At the PET-OMat-S (machine-learned potential) level, a neutral N interstitial in rock-salt ScN [Fm-3m] (32-atom cell, Sc-rich) shows a formation energy E_f of 7.76 eV. At the r2SCAN level, Ba3ScO [Pm-3m] shows a mean atomic volume of 35.0 Å3/atom. Measurements on RhTeCl (C2/m) find a band gap of 0.7 eV (295 K, transmission EELS excitation onset). According to HSE06+D3(BJ), RhTeCl [C2/m] has a calculated minimum direct energy gap of 1.719 eV. According to PET-OMat-S (machine-learned potential), a neutral vacant Si site (VSi) (site 2 of 3) in ordered Sn0.375Ge0.25Si0.375 [P3m1] (32-atom supercell, elemental reference states) has a formation energy E_f of 1.23 eV. At the r2SCAN level, ruthenium trioxide [P6_322] shows a cell length a of 4.722 Å, a cell length c of 4.340 Å, a mass density of 5.907 g/cm3, a mean nearest-neighbor separation of 1.880 Å and a minimum interatomic distance of 1.880 Å. According to PBEsol, a neutral W vacancy in Ti4WIn3 [P4/mmm] (32-atom cell) has a D(E) averaged from about 0.4 eV below to about 0.4 eV above EF of 0.852 states/eV per atom. According to PBEsol, the (100) surface of SmNi4Sn2 [I4/mcm] (7.6 Å film) has a mean nearest-neighbor separation of 2.545 Å, a slab thickness d between the centres of the outermost atoms of 6.357 Å and a minimum interatomic distance of 2.422 Å. At the HSE06 level, O-site F (FO) in NiPtO3 [R-3] (substitution level 1/24) (remark: not the ground state) shows a maximum site-projected spin moment of 1.728 μB.